Computed values

Compound, Space group, Case, Method, Mean atomic volume [Å³/atom], experiment
ScGe₂SbTe₅, "P3m1, trigonal", "(0001) biaxial strain, ε = -1%", rev-vdW-DF2, 28.8, -
ZrTi3O8, P-4m2, -, DFT-PBE, 12.4, -
ZrSi₃O₈, "C2, monoclinic", -, DFT-PBEsol, 18.0, -
LiNbO3-type TiFeO₃, -, under an applied pressure of 5 GPa, DFT-PBEsol, 9.9, TiFeO3 (R-3) at ambient pressure: volume 10.53 Å³/atom (diffraction)
Ruddlesden–Popper Sr₄V₃O₁₀, -, "(001) biaxial strain, ε = -1%", DFT-PBE, 12.2, -
Cd2ZnSTe2, P3m1, -, Stillinger-Weber (force field), 28.5, -
B2 TiAu, -, -, SevenNet-0 (machine-learned potential), 17.6, volume 17.23 Å³/atom (diffraction)
indium monosulfide, "I4/mcm, tetragonal", -0.75% uniaxial deformation along [001], SevenNet-0 (machine-learned potential), 26.0, unstrained InS (Pnnm): volume 23.29 Å³/atom (diffraction)